Computed values

Mg2SnSiAs4 in I-4; DFT-PBEsol; elastic Debye temperature 276.6 K
Ag4Zn in Immm; DFT-PBEsol; elastic Debye temperature 214.2 K
RbMgTeI in P3m1; DFT-PBEsol; elastic Debye temperature 143.1 K
W3TaN4 in Pm; DFT-PBEsol; elastic Debye temperature 323.9 K
ZrTiPt2Si2 in P-4m2; DFT-PBEsol; elastic Debye temperature 354.2 K
AlN; DFT (r2SCAN); elastic Debye temperature 967.0 K; vs experiment: Debye temperature 966 K (single crystal, from elastic constants, average of measured single-crystal elastic constants)
GaAl3P3N in Pmm2; GFN1-xTB (tight binding); elastic Debye temperature 452.1 K
In3Al2NAs4 in R3m; DFT-PBEsol; elastic Debye temperature 276.9 K
Pb5S2Te3 in C2/m; DFT (LDA); elastic Debye temperature 210.4 K
Ru3Zn in P4/mmm; DFT-PBEsol; elastic Debye temperature 454.2 K
Cd3HgS3Se in R3m; DFT (LDA); elastic Debye temperature 196.2 K
HfVCSi in Pmn2_1; DFT-PBEsol; elastic Debye temperature 420.0 K
Li2Be2PAs in P-6m2; DFT-PBEsol; elastic Debye temperature 537.7 K
ZnLaAg2 in R-3m; DFT-PBEsol; elastic Debye temperature 213.2 K
Nb4Mo3Pt in Pmmm; DFT-PBEsol; elastic Debye temperature 375.2 K
PoGa2S4 in I4/m; DFT (LDA); elastic Debye temperature 247.6 K